crystal, space group, measured, theory, volume [Å³/atom]
orthorhombic Zn2Ga5Al2, "Ima2, orthorhombic", -, DFT-r2SCAN, 17.6
CsTmZnTe3, Cmcm, "volume 34.86 Å³/atom (153 K, diffraction)", r²SCAN+rVV10, 34.9
triclinic NaTiVTe4, "P1, triclinic", -, r²SCAN+rVV10, 28.5
cubic NiInSb, "F-43m, cubic", -, DFT-r2SCAN, 20.1
orthorhombic Co5Si, "Pmmn, orthorhombic", -, DFT-r2SCAN, 10.8
monoclinic Cu6Au2Ge, "P2/m, monoclinic", -, DFT-r2SCAN, 13.7
Au2SnTe, P21/m, -, r²SCAN+rVV10, 23.8
Ni2Te3, R-3m, -, r²SCAN+rVV10, 21.4
monoclinic Na2BiSnCl8, "P2/m, monoclinic", -, r²SCAN+rVV10, 27.0
tetragonal ScHfIrGa, "P4mm, tetragonal", -, DFT-r2SCAN, 17.8
CaNiRhP2, I-4m2, -, DFT-r2SCAN, 14.9
Sr2Cu4Zn3Ga, P-4m2, -, DFT-r2SCAN, 18.7
monoclinic Ca4NdO(BO3)3, "Cm, monoclinic", -, DFT-r2SCAN, 12.7
orthorhombic Mn2ZrTaO8, "Cmmm, orthorhombic", -, r²SCAN+U, 11.1
triclinic Y6OsI10, "P-1, triclinic", -, r²SCAN+rVV10, 36.9
CsVAt3, P63/mmc, -, r²SCAN+rVV10, 41.1
Mg4AgIn5, P4/mmm, -, DFT-r2SCAN, 22.1
cubic TiRuRhAl, "F-43m, cubic", -, DFT-r2SCAN, 13.8
NaGaW2O8, P2/c, -, DFT-r2SCAN, 11.6
cubic K4SrPu3O12, "Im-3m, cubic", -, DFT-r2SCAN, 15.9
CsMgSbTe3, Cmc21, -, r²SCAN+rVV10, 37.1
MgNiAgIn, F-43m, -, DFT-r2SCAN, 16.5
tetragonal Y2Mg2Fe, "I4/mmm, tetragonal", -, DFT-r2SCAN, 24.2
Zr2Pd2Sn, P4/mbm, -, DFT-r2SCAN, 19.3
tetragonal ThAu2Ge2, "I4/mmm, tetragonal", -, DFT-r2SCAN, 20.4
tetragonal YZr2Zn3, "P4/mmm, tetragonal", -, DFT-r2SCAN, 19.6
rhombohedral Rb3LiNp3Se8, "R-3m, rhombohedral", -, r²SCAN+rVV10, 31.8
monoclinic AgAu4Zn, "C2/m, monoclinic", -, DFT-r2SCAN, 16.9
hexagonal Nd5Bi3, "P6_3/mcm, hexagonal", -, r²SCAN+rVV10, 31.6
triclinic C14H22CoN4O10, "P-1, triclinic", -, r²SCAN+rVV10, 8.7
Mg2Pd9Sb, P4/mmm, -, DFT-r2SCAN, 15.5
orthorhombic Ti3Nb2Sn, "Cmmm, orthorhombic", -, DFT-r2SCAN, 17.8